Task: estimate the the Bethe-Salpeter equation (on r2SCAN's bands) result for titanium(IV) oxide-II (Pbcn, No. 60).
Answer: BSE binding energy of the lowest singlet exciton 0.460 eV, energy offset ΔE of the lowest optically bright exciton from the lowest singlet state 0.000 meV, offset above S1 of the lowest singlet exciton that is not optically dark 0.000 meV, total oscillator strength f_tot of the first bright exciton 3.60 per nm³, f_osc (first bright exciton, optimal polarization) 10.8 per nm³ and exciton singlet–triplet splitting 42.7 meV
Experiment gives TiO2 (P42/mnm) an exciton binding of 0.004 eV (by wavelength-modulated optical absorption, on a single crystal).

Q: What does r2SCAN+rVV10 give for MgHg4S5 (I-4m2)?
A: The incompressibility is 62 GPa.

Task: estimate the DD-r2SCANH with spin-orbit coupling result for Ac4La2O6Te3 (Fmmm, No. 69).
Answer: smallest vertical gap relative to the band gap Eg, both from DD-r2SCANH 0.09 eV

Q: What does r2SCAN+rVV10 give for ordered CdAs0.5P0.5 (P21/c, No. 14) (temperature: 300)?
A: The c-axis phonon thermal conductivity κph at room temperature (Boltzmann transport equation, r²SCAN meta-GGA) is 1.55 W/(m K).